{"formula": "Sc4Mg3Ag3", "sg": "P63/mmc", "xc": "r2SCAN", "volume [Å³ per atom]": 21.2}
{"formula": "CoRh3O6", "sg": "I41/amd", "xc": "r2SCAN+U", "volume [Å³ per atom]": 11.7}
{"formula": "CuGe2O5", "sg": "P2/m", "xc": "r2SCAN", "volume [Å³ per atom]": 9.6}
{"formula": "Ba6CeO8", "sg": "Fm-3m", "xc": "HSE06", "volume [Å³ per atom]": 21.5}
{"formula": "Cs2PtGe3", "sg": "P-62m", "xc": "r2SCAN", "volume [Å³ per atom]": 33.5}
{"formula": "CuCdO2", "sg": "C2/m", "xc": "r2SCANh", "volume [Å³ per atom]": 11.8}
{"formula": "BiInWSe5", "sg": "P1", "xc": "r2SCAN+rVV10", "volume [Å³ per atom]": 25.6}
{"formula": "CrSiTe3", "sg": "R-3", "xc": "r2SCAN+rVV10", "volume [Å³ per atom]": 27.9}
{"formula": "Mn11Pb2As6", "sg": "P-3m1", "xc": "r2SCAN", "volume [Å³ per atom]": 19.3}
{"formula": "MgC", "sg": "P42/mnm", "xc": "r2SCAN+rVV10", "volume [Å³ per atom]": 14.4}
{"formula": "ThFe2GeC", "sg": "Cmcm", "xc": "r2SCAN", "volume [Å³ per atom]": 15.4}
{"formula": "tetragonal BaTiO3", "sg": "P4mm", "xc": "r2SCAN", "volume [Å³ per atom]": 13.0, "experimental value": "volume 12.86 Å³/atom (diffraction)"}